Calculated properties

Compound	Space group	System	Theory	Remark	Result	measured
Ir₂Si	Fm3̄m	-	DFT-PBEsol	without LO-TO splitting	top zone-centre optical mode 390 1/cm	-
Sn₂GeSi₉	P3m1	+1.2% axial strain in the [0001] direction	DFT-r2SCAN	without LO-TO splitting	top zone-centre optical mode 471 1/cm	-
CdI2-type HfS₂	-	-1.5% axial strain in the [112̄0] direction	QSGW	-	theoretical E_g 2.17 eV	unstrained HfS2 (1T octahedral layered, P-3m1): band gap 1.96 eV
LaMnSbO6	P312	-	DFT-PBEsol	doubtful: two programs disagree under PBEsol	m_h* (harmonic average over directions) 3.498 m₀	-
PbB₂ZrS₅O	P1	-	SevenNet-l3i5 (machine-learned potential)	-	E_f -0.98 eV atom⁻¹	-
Ca₃AlN₃	P4/mmm	+2% strain along [001], no Poisson relaxation	DFT-PBEsol	without LO-TO splitting	top zone-centre optical mode 936 1/cm	-
In₈PAs₅Sb₂	R3m	-	DFT (LDA)	doubtful: it includes the strain energy of another functional's geometry	E_f -0.15 eV atom⁻¹	-
Ca₂NiPtN	P4/mmm	-	PET-OMat-S (machine-learned potential)	-	lowest q = 0 optical phonon frequency ν_opt (minus sign if imaginary) 58.15 1/cm	-
MgCd₂Se₂Te	Cm	with the lattice vectors of MgZn₂Se₂Te	r2SCAN0	-	theoretical E_g 3.21 eV	-
PtAgCu₂	P4mm	with the lattice vectors of NiAgCu₂	DFT-PBEsol	-	mean nearest-neighbour distance 2.468 angstrom; mean Pt-site bond distance (CN = 12) 2.664 angstrom	-
CaPtPb2O6	Cmmm	-	optB88-vdW	-	lowest q = 0 optical phonon frequency ν_opt (minus sign if imaginary) 60.52 1/cm	-
Bi₂RuAlO₆	R3̄	-	DFT-r2SCAN	-	volume per atom 11.7 Å³/atom	-
Ti₂HfZn	I4/mmm	with the lattice vectors of Ti₂NbZn	DFT-r2SCAN	-	ρ(300 K) 48.1 micro-ohm cm	-
CaNiPt₂Al₂	Cmmm	-	MACE-MPA-0 (machine-learned potential)	-	polycrystalline transverse sound velocity 2.631 km/s; Debye characteristic temperature from elastic data 338.9 K	-
SrGeNb2O8	C2/m	-1% biaxial strain in the (001) plane	DFT-HSE06	-	theoretical E_g 5.60 eV	-
Pt₂SeS	Fmmm	-2.25% strain along [100], no Poisson relaxation	DFT-HSE06	-	lowest q = 0 optical phonon frequency ν_opt (minus sign if imaginary) 81.58 1/cm	-